Computed values

At the HSE06 hybrid DFT level, ε-Lu2S3 shows a calculated Eg^dir of 3.85 eV and a calculated band gap in the presence of spin-orbit coupling of 3.44 eV. In experiments on it, the band gap is 3.44 eV (295 K, optical absorption edge).
According to HSE06 hybrid DFT, CsTl2ZnBr5 in I4/mcm has a calculated E_gap of 3.99 eV.
According to r2SCAN meta-GGA, NiRh2Al3 in P4/mmm, #123 has a ħω_p (intraband, unscreened) of 4.98 eV, a lowest principal unscreened plasma frequency of 4.47 eV, a position of the lowest plasmon resonance of 20.13 eV, a −ε1/ε2 at 633 nm of 0.18, a total solar absorptance of an opaque surface of 43 % and a visible light transmission (VLT) through a 10 nm film of 36 %.
According to r2SCAN meta-GGA, Fr2NaPbF6 in Fm-3m, #225 has an effective mass of electrons of 3.10 m_e.
According to r2SCAN meta-GGA, HfZrCTe in P-3m1 has a density of electronic states at εF of 0.20 per eV per atom.
At the r²SCAN+rVV10 level, LiBC2O4F2·2H2O in P21/c shows a C46 of 5.2 GPa.
At the r2SCAN meta-GGA level, Rh3In3Sn in R-3m, #166 shows an imaginary dielectric function ε2 (interband only) at 0.5 eV of 77, an imaginary dielectric function ε2 (interband only) at 0.75 eV of 58, an imaginary dielectric function ε2 (interband only) at 1 eV of 18, an imaginary dielectric function ε2 (interband only) at 1.25 eV of 12, an imaginary dielectric function ε2 (interband only) at 1.5 eV of 13 and an imaginary dielectric function ε2 (interband only) at 2 eV of 13.
According to r2SCAN meta-GGA, Sr2AlGe2 in C2/m has a C44 of 37.6 GPa, a C55 of 27.8 GPa, a C66 of 28.6 GPa, a C15 of -3.4 GPa, a C25 of 0.5 GPa and a C35 of -23.6 GPa.
According to r²SCAN+rVV10, NaTl2NbSe4 in I-4 has an effective mass of electrons of 2.10 m_e.
According to HSE06 hybrid DFT, BaSbAsO6 in P312, #149 has a calculated Eg^dir of 5.12 eV, a calculated band gap in the presence of spin-orbit coupling of 4.97 eV and a calculated SOC-corrected minimum direct gap of 5.10 eV.
At the r2SCAN meta-GGA level, NbPd6Ag5 in Cmmm shows a CIELAB lightness L* of 85, an a* of -3, a b* of 2 and a CIELAB chroma of 3.
At the r2SCAN meta-GGA level, Mn2CrGe in F-43m, #216 shows a ΔHf of -0.05 eV per atom.